Within r²SCAN, V₂CrIr₉ (P4/mmm) is found to have a lattice constant a of 3.810 Å, a lattice constant c of 11.43 Å, a density of 18.86 g/cm³ and a mean distance to the nearest neighbour of 2.680 Å.
Within r²SCAN, NbRu₄Al₃ (Cmmm) (+0.8% (100) biaxial strain) is found to have a lattice constant a of 5.998 Å, a lattice constant b of 12.16 Å, a lattice constant c of 3.084 Å, a density of 8.537 g/cm³, a mean distance to the nearest neighbour of 2.622 Å and a shortest distance from Nb to its first shell of neighbours of 2.668 Å.
Within r²SCAN, Nb₅Ir (Cmmm) (pressurized to 8 GPa) is found to have a lattice constant a of 4.518 Å, a lattice constant b of 9.685 Å, a lattice constant c of 4.545 Å, a density of 10.97 g/cm³, a mean distance to the nearest neighbour of 2.766 Å and a shortest distance from Nb to its first shell of neighbours of 2.763 Å.
La₂IrIn₈ (P4/mmm) (-1% uniaxial deformation along [110]) was studied in r²SCAN, where its lattice constant a equals 4.716 Å, its lattice constant c equals 12.46 Å, its density equals 8.325 g/cm³, its mean distance to the nearest neighbour equals 3.069 Å, its shortest distance from In to its first shell of neighbours equals 2.778 Å and its longest distance from In to its first shell of neighbours equals 3.388 Å. Measurements on La2IrIn8 (P4/mmm) find a = 4.703, c = 12.36 Å (powder X-ray diffraction of In-flux-grown crystals).
Nb₂MoCu (P4/mmm) was studied in r²SCAN, where its lattice constant a equals 3.257 Å, its lattice constant c equals 5.986 Å, its density equals 9.027 g/cm³ and its mean distance to the nearest neighbour equals 2.743 Å.
Within r²SCAN, NiSeTe (P2₁3) (pressurized to 5 GPa) is found to have a lattice constant a of 6.055 Å, a density of 7.938 g/cm³, a mean distance to the nearest neighbour of 2.489 Å, a shortest distance from Ni to its first shell of neighbours of 2.457 Å, a longest distance from Ni to its first shell of neighbours of 2.552 Å and a change in volume of -5.250 %. As measured, NiSeTe (kitkaite, P-3m1) at ambient pressure has a density of 7.19 g/cm³ (from lattice constants, X-ray).
SmPt₂Zn₂ (P4/mmm) (+0.8% (110) biaxial strain) was studied in GGA-PBEsol, where its lattice constant a equals 4.071 Å, its lattice constant c equals 5.665 Å, its density equals 11.87 g/cm³, its mean distance to the nearest neighbour equals 2.662 Å, its shortest distance from Pt to its first shell of neighbours equals 2.543 Å and its longest distance from Pt to its first shell of neighbours equals 2.618 Å.
Sr₂La₂CoW₂O₁₂ (R3̄m) was studied in r²SCAN, where its lattice constant a equals 5.581 Å, its lattice constant c equals 26.82 Å, its density equals 7.380 g/cm³ and its mean distance to the nearest neighbour equals 2.070 Å.
Within GGA-PBEsol, Ti6NiBi2 (P-62m) is found to have a lattice constant a of 7.304 Å, a lattice constant c of 3.472 Å, a density of 7.907 g/cm³ and a mean distance to the nearest neighbour of 2.641 Å.
Within r2SCAN+D3(BJ), SbAs5S3Se6 (Cm) (+3% uniaxial strain along [100]) is found to have a lattice constant a of 6.726 Å, a lattice constant b of 11.21 Å, a lattice constant c of 9.675 Å, a density of 4.994 g/cm³, a mean distance to the nearest neighbour of 2.454 Å and a shortest distance from S to its first shell of neighbours of 2.353 Å.
PtRhNiAl3 (P4mm) (+2.4% uniaxial strain along [110]) was studied in r²SCAN, where its lattice constant a equals 2.984 Å, its lattice constant c equals 8.910 Å, its density equals 9.158 g/cm³, its mean distance to the nearest neighbour equals 2.539 Å, its shortest distance from Pt to its first shell of neighbours equals 2.626 Å and its longest distance from Pt to its first shell of neighbours equals 3.058 Å.
Cl (Cmce) was studied in HSE06+D3, where its lattice constant a equals 6.738 Å, its lattice constant b equals 4.467 Å, its lattice constant c equals 8.390 Å, its density equals 1.865 g/cm³, its mean distance to the nearest neighbour equals 1.971 Å and its shortest distance from Cl to its first shell of neighbours equals 1.971 Å. In experiments on it, a = 6.293, b = 4.536, c = 8.162 Å (160 K, diffraction, on the paper's own axes) and the density is 2030 kg/m³ (orthorhombic).
Within r²SCAN, ordered Hf₁.₅Zr₀.₅BiAs (P3m1) is found to have a lattice constant a of 3.948 Å, a lattice constant c of 13.39 Å, a density of 10.98 g/cm³ and a mean distance to the nearest neighbour of 2.747 Å.
Within r²SCAN, Al4BN4As (R3m) (at 1 GPa) is found to have a lattice constant a of 2.952 Å, a lattice constant c of 46.14 Å, a density of 3.571 g/cm³ and a mean distance to the nearest neighbour of 1.838 Å.
Within r2SCAN+D3(BJ), Se (Cmme) (pressurized to 6 GPa) is found to have a lattice constant a of 4.264 Å, a lattice constant b of 9.600 Å, a lattice constant c of 4.221 Å, a density of 6.072 g/cm³, a mean distance to the nearest neighbour of 2.225 Å and a shortest distance from Se to its first shell of neighbours of 2.225 Å. Experimentally, Se (hexagonal chains, P3121) at ambient pressure has a density of 4.81 g/cm³ (298 K).
Within r²SCAN, rhombohedral Lu6MoO12 (R-3) (-3% uniaxial strain along [0001]) is found to have a lattice constant a of 9.692 Å, a lattice constant c of 8.863 Å, a density of 9.243 g/cm³, a mean distance to the nearest neighbour of 2.069 Å, a shortest distance from Mo to its first shell of neighbours of 1.929 Å and a longest distance from Mo to its first shell of neighbours of 1.929 Å. Experimentally, unstrained Lu6MoO12 (R-3) has a = 9.594, c = 9.127 Å (powder X-ray diffraction).